Calculations on ordered TaSi0.5Ge0.5 (P2/m) with r²SCAN+SOC yield a heat of formation of -0.13 eV per atom. Calculations on TaAl (P213) with r2SCAN yield a mass density of 10.08 g/cm^3, an average distance from each atom to its closest neighbor of 2.684 angstrom, a cell length a of 5.155 angstrom and a mean distance between the aluminum site and the 13 closest atoms of 2.957 angstrom. Calculations on Pb2MgS2Se (P-3m1) (on the lattice of Pb2CdS2Se) with HSE06 yield a calculated E_g^dir of 1.310 eV. Calculations on hcp Au (P63/mmc) (-1% uniaxial strain along [11-20]) with OFR2 yield a calculated band-gap energy of 0.00 eV. In the lab, unstrained Au (Fm-3m) shows a band gap of 0 eV (a metal, no gap). Calculations on ZrV4Mo3 (P4/mmm) with PET-OMat-S (machine-learned potential) (remark: without LO-TO splitting) yield a highest Γ-point phonon frequency of 265 1/cm. Calculations on SrCa3Ru4P4 (I4mm) with r2SCAN yield a mean atomic volume of 22.1 Å³/atom. With r2SCAN, we obtain for MgSn5 (P-62m) a mean atomic volume of 25.9 Å³/atom. With r2SCAN, we obtain for Bi2VSbO8 (I-4) (at 20 GPa) a cell length a of 5.085 angstrom, a cell parameter along the c axis of 10.91 angstrom, a mass density of 8.463 g/cm^3, an average distance from each atom to its closest neighbor of 1.873 angstrom, a minimum first-shell coordination distance d_min of Bi of 2.284 angstrom and a maximum distance from Bi to its first-shell neighbors of 2.428 angstrom. With LDA, we obtain for Hf4GeC2S (P-6m2) a density of states within about 0.2 eV of the Fermi energy of 0.318 states/eV per atom. With r2SCAN, we obtain for Cu3SbS2Te2 (Cmm2) (on the lattice of Cu3VS2Te2) (remark: without LO-TO splitting) a highest Γ-point phonon frequency of 296 1/cm. Calculations on RbGaTe2 (I4/mcm) with SevenNet-0 (machine-learned potential) yield a mean atomic volume of 35.9 Å³/atom. Calculations on Be2SnGeP4 (I-4) (-1.5% biaxial strain in the (001) plane, other dimensions held) with HSE06 (remark: without LO-TO splitting) yield a highest Γ-point phonon frequency of 641 1/cm. With r2SCAN, we obtain for LaY2Sn (P4/mmm) (remark: doubtful) a Fermi-surface average of v_F of 2.927 10⁵ m/s. Calculations on ordered MoS1.5Te0.5 (Pm) with HISS+SOC yield a calculated band-gap energy of 1.29 eV. Calculations on Ta2CrFe (Fm-3m) with MACE-MPA-0 (machine-learned potential) yield a mean atomic volume of 14.5 Å³/atom. With GFN1-xTB (tight binding), we obtain for Pb3CdSe3Te (R3m) a mean atomic volume of 26.7 Å³/atom. Calculations on YNb2Al4 (I4/mmm) with HSE06 yield a calculated band-gap energy of 0.00 eV. Calculations on Ba4Zr3PbO12 (Im-3m) (uniaxially strained by +1.6% along [111]) with HSE06 yield a calculated E_g^dir of 3.936 eV, a ΔE vs. the undeformed cell of 2.547 meV atom⁻¹ and an applied uniaxial stress (σ > 0 for tension) of 3.413 GPa. With vdW-DF-cx, we obtain for AuAgSn4 (P2/m) a heat of formation of 0.00 eV per atom. With LDA, we obtain for TiZn2Si (P4/mmm) a mean atomic volume of 13.4 Å³/atom. Calculations on TaTiSb (P4/nmm) with r2SCAN yield an out-of-plane (c-axis) ρλ product of 27.08 10⁻¹⁶ Ω m². With LDA, we obtain for Mg2ScAu (P4mm) a density of states within about 0.2 eV of the Fermi energy of 0.468 states/eV per atom. With r²SCAN+rVV10, we obtain for TiReS3Se (P3m1) a magnetization M of 0.13 μB/atom. Calculations on fluorite-type NiSi2 (under biaxial strain of +2% in the (001) plane) with r2SCAN yield a minimum optical phonon frequency ω_min at the Γ point (imaginary modes negative) of 305.7 1/cm, an e-ph resistivity at 300 K (I ∥ ab) of 11.05 μΩ·cm, a ρ_ph(300 K) along c of 12.62 μΩ·cm, an electron-phonon interaction constant lambda of 0.279 and an electronic mean free path at T = 300 K of 13.87 nm. Experimentally, unstrained NiSi2 (Fm-3m) has a resistivity of 50 μΩ cm and a resistivity of 50 μΩ cm (295 K). With AFQMC, we obtain for RbHS (P21/m) an atomization energy per atom of 2.991 eV per atom. Calculations on HgZnSi2P4 (I-4) with r2SCAN yield a mean atomic volume of 20.0 Å³/atom. With PBEsol, we obtain for GaAl2P3 (P3m1) (uniaxially strained by +3% along [0001]) a cell length a of 3.839 angstrom, a cell parameter along the c axis of 9.739 angstrom, a mass density of 2.894 g/cm^3, an average distance from each atom to its closest neighbor of 2.370 angstrom, a minimum first-shell coordination distance d_min of Ga of 2.368 angstrom and a maximum distance from Ga to its first-shell neighbors of 2.398 angstrom. With r²SCAN+SOC, we obtain for ordered AlSb0.75As0.25 (R-3m) a mean atomic volume of 22.1 Å³/atom. With r2SCAN, we obtain for PbO2 (Pnnm) (at 1.5 GPa) (remark: without LO-TO splitting) a highest Γ-point phonon frequency of 649 1/cm. In the lab, PbO2 (P42/mnm) at ambient pressure shows a highest zone-centre phonon of 653 cm⁻¹ (Raman). Calculations on ZrRuNiZn (F-43m) with HSE06 yield a calculated band-gap energy of 0.00 eV. With HSE06+D3(BJ), we obtain for ZrSn2S3Se3 (P3m1) (+1% biaxial strain in the (0001) plane, other dimensions held) a minimum optical phonon frequency ω_min at the Γ point (imaginary modes negative) of 23.94 1/cm. With PET-OMat-S (machine-learned potential), we obtain for AgAu2Al (P63/mmc) a C44 of 31.92 GPa, a Poisson's ratio (Hill) of 0.401, an aggregate compressional wave velocity V_P of 3.338 km s⁻¹, an aggregate shear-wave velocity V_S of 1.355 km s⁻¹ and a Θ_D (elastic) of 173.1 K.